Simulation summary

Task: estimate the revTPSS result for ZrNbCN (No. 160) (remark: doubtful: it includes the strain energy of another functional's geometry).
Answer: formation energy -1.2 eV per atom

Q: What does GGA-PBE give for ordered Mg0.125Zn0.875O (No. 156)?
A: The formation energy is -1.6 eV per atom.

Q: What does PET-OMAD-S (machine-learned potential) give for cubic sodium tetraselenoantimonate?
A: The formation energy is -0.7 eV per atom.

Q: What does PET-OMat-S (machine-learned potential) give for CdSnPbCl6 (No. 149)?
A: The formation energy is -1.2 eV per atom.

Task: estimate the GGA-PBEsol result for Sr2ZrNbO6 (No. 123).
Answer: formation energy -3.1 eV per atom

Q: What does GGA-PBEsol give for Y2AlCoO6 (No. 187) (remark: not the ground state)?
A: The formation energy is -2.8 eV per atom.

Q: What does WC give for rhombohedral lanthanum iron oxide (No. 167) (magnetic ordering: ferromagnetic) (remark: doubtful: it includes the strain energy of another functional's geometry)?
A: The formation energy is -2.6 eV per atom.
Experimentally, LaFeO3 (Pnma) has a formation enthalpy of -1351 kJ/mol, or -2.801 eV/atom (compiled experimental thermochemistry).

Task: estimate the r2SCAN+rVV10 result for PtMoSe4 (No. 10).
Answer: formation energy -0.3 eV per atom